We ran PBE0@PBE on Ge2SiN4 in Cc and found that its computed bandgap is 4.85 eV.

We ran GW (G0W0@LDA) on SrTiO3 in P4mm and found that its computed bandgap is 3.44 eV. In the lab, SrTiO3 (Pm-3m) shows a band gap of 3.2 eV (298 K).

We ran DFT-r2SCAN on BaNi2AsSb in I4mm (+3% [001] uniaxial strain) and found that its computed bandgap is 0.00 eV.

We ran HSE06@PBE on ordered CsSnBr1.5I1.5 in Pmmm (-0.75% (001) biaxial strain) and found that its computed bandgap is 0.81 eV. As measured, unstrained CsSnBr1.5I1.5 (alloy, Pm-3m) has a band gap of 1.56 eV (diffuse reflectance).

When HfO2 in I4_1/amd is calculated with HSE06@PBE, the computed bandgap is 6.09 eV. In the lab, HfO2 (phase not stated) shows a band gap of 5.8 eV (approximate value).

When a two-dimensional (2D) nanosheet of As is calculated with DFT-HSE06, the computed bandgap is 0.68 eV.

We ran HSE06@PBE on KAlMo2O8 in P-3m1 (at a pressure of 1.5 GPa) and found that its computed bandgap is 5.75 eV.

We ran DFT-r2SCAN on ordered Ge0.5Si0.5O2 in P321 (-2.4% (0001) biaxial strain) and found that its computed bandgap is 4.67 eV.

When Cs4As3Cl3 in Cm (+2% biaxial strain in the (001) plane, other dimensions held) is calculated with DFT-PBEsol, the computed bandgap is 0.46 eV.

When Ag2CoGeO4 in P-3m1 is calculated with DFT (LDA), the computed bandgap is 0.00 eV.

When SnSe2 in I4/m is calculated with PBE+D3, the computed bandgap is 0.00 eV. As measured, SnSe2 (trigonal, P-3m1) has a band gap of 0.97 eV.

We ran GW (G0W0@PBE) on cubic perovskite CsCdF3 in Pm-3m and found that its computed bandgap is 5.90 eV.

We ran GW (G0W0@PBE) on ordered Ge0.25Si0.75 in P3m1 (+2% (10-10) biaxial strain) and found that its computed bandgap is 0.64 eV.

When ordered In0.6Ga0.4As in Cm (-1% (100) biaxial strain) is calculated with SCAN, the computed bandgap is 0.00 eV.

When 2H-SnS2 (-0.8% (0001) biaxial strain) is calculated with PBEsol+D3, the computed bandgap is 1.20 eV. In experiments on unstrained SnS2 (P-3m1), the band gap is 2.31 eV.

When a two-dimensional (2D) nanosheet of ordered MoS0.5Se1.5 (isotropic in-plane strain of +1.5%) is calculated with DFT-PBEsol, the computed bandgap is 1.46 eV.